compound & space group & system & functional & remark & calculated band gap [eV] & experimental value \\
\hline
ilmenite-type TiCoO$_3$ & - & - & HSE06+D3 & D3 may have made this false & 3.70 & band gap = 2.28 eV \\
beta-NaFeO2-type InLiS$_2$ & - & - & HSE06 & - & 3.34 & band gap = 3.59 eV (298 K) \\
barium lanthanum indium sulfide BaLa$_2$In$_2$S$_7$ & Pbam, #55 & on the r2SCAN structure & HSE06 with spin-orbit coupling & - & 2.23 & - \\
stibnite-type Bi$_2$S$_3$ & - & on the r2SCAN+rVV10 structure & G₀W₀@PBE & - & 1.84 & band gap = 1.3 eV (298 K) \\
potassium palladium selenide K$_2$PdSe$_{10}$ & Pbam, #55 & on the r2SCAN+rVV10 structure & LAK & - & 1.18 & - \\
BiCsGeS$_4$ & P2$_1$/c, #14 & on the r2SCAN+rVV10 structure & LAK & - & 2.40 & BiCsGeS4 (monoclinic): band gap = 2.28 eV \\
rock salt CaO & Fm-3m, #225 & on the r2SCAN structure & G₀W₀@r2SCAN & - & 6.45 & band gap = 6.9 eV (direct, from optical data) \\
Tb$_2$Ba$_3$P$_4$S$_{16}$ & Pbcn, #60 & - & optB86b-vdW & 4f levels left out & 2.25 & - \\
EuCdGeSe4 & Ama2 & on the r2SCAN+rVV10 structure & CAM-B3LYP & - & 4.50 & band gap = 2.25 eV (orthorhombic) \\
HoVO4 & I41/amd & - & r2SCANh & 4f levels left out & 4.25 & band gap = 3.79 eV (optical absorption) \\
Bi12GeO20 & I23 & on the r2SCAN structure & DD-RSH-CAM with spin-orbit coupling & - & 3.94 & band gap = 3.25 eV (optical) \\
half-Heusler CoTiSb & - & - & HSE06+D3 & - & 1.52 & - \\
CuFeS2 & I-42d & - & B3LYP & - & 1.78 & band gap = 0.53 eV (chalcopyrite, 298 K) \\
stephanite (Ag$_5$SbS$_4$) & - & - & HSEsol & - & 1.49 & band gap = 1.62 eV (stephanite, powder, diffuse reflectance spectroscopy) \\
rhombohedral Sb$_2$Te$_3$ & - & - & r2SCAN, corrected for spin-orbit coupling & - & 0.12 & band gap = 0.3 eV (rhombohedral) \\
Ag$_2$KSbS$_3$ & P-1, #2 & on the r2SCAN structure & G₀W₀@HSE06 & - & 3.05 & - \\